Simulation summary

Within r2SCAN, Ca2Zn3Se4Te (R3m) is found to have a reciprocal of the direction-averaged inverse hole effective mass of 0.800 mₑ.
V3ZrS5Te3 (P3m1) was studied in r2SCAN, where its magnetic moment per atom equals 0.29 Bohr magnetons per atom.
Within PBEsol, NaLiCdTiO4 (I-4) (+3% (001) biaxial strain) is found to have a static εr of 8.9.
Within HSE06, the barium strontium manganese oxide Ba2SrMn2O8 (R-3m) is found to have a calculated band-gap energy of 3.41 eV.
In the lab, TiS (P63/mmc) shows a volume of 15.18 Å³/atom (diffraction). Within HSEsol, NiAs-type titanium monosulphide is found to have a mean atomic volume of 14.0 Å³/atom.
LiCuInAlTe4 (I-4) was studied in HSE06, where its highest Γ-point phonon frequency of the simulation cell equals 351.3 cm⁻¹ and its enthalpy of mixing ΔH_mix from the I-4 end members Cu2InAlTe4 and Li2InAlTe4 equals 7.848 meV atom⁻¹.
Experimentally, SrP (P-62m) has a volume of 28.14 Å³/atom (diffraction). SrP (Immm) was studied in optB88-vdW, where its mean atomic volume equals 30.3 Å³/atom.
Within PBEsol, AlAsO4 (Cmmm) is found to have an average electron effective mass of 0.29 mₑ.